Ta3NbO10 in P1, +3% uniaxial strain along [100]; r2SCAN meta-GGA; lattice constant a: 5.023 Å; lattice constant b: 5.488 Å; lattice constant c: 6.852 Å; density: 7.731 g/cm³; mean distance to the nearest neighbour: 1.890 Å; shortest distance from O to its first shell of neighbours: 1.806 Å
orthorhombic iron monoboride (FeB) in Pnma, No. 62, all spins aligned parallel; DFT (PBEsol); lattice constant a: 5.315 Å; lattice constant b: 2.941 Å; lattice constant c: 3.958 Å; density: 7.157 g/cm³; mean distance to the nearest neighbour: 1.955 Å [measured: FeB (Pnma): a = 5.501, b = 2.948, c = 4.06 Å (powder X-ray diffraction, on the paper's own axes); FeB (orthorhombic, Pnma): density = 6.73 g/cm³]
orthorhombic VBaSSe2 in Amm2, No. 38, in the ferromagnetic phase; DFT (PBEsol); lattice constant a: 5.773 Å; lattice constant b: 6.749 Å; lattice constant c: 11.79 Å; density: 5.472 g/cm³; mean distance to the nearest neighbour: 2.602 Å
trigonal MoV2CrN4 in P-3m1, No. 164, +1% (0001) biaxial strain; r2SCAN meta-GGA; lattice constant a: 2.783 Å; lattice constant c: 10.65 Å; density: 7.113 g/cm³; mean distance to the nearest neighbour: 2.072 Å; shortest distance from V to its first shell of neighbours: 2.058 Å; longest distance from V to its first shell of neighbours: 2.059 Å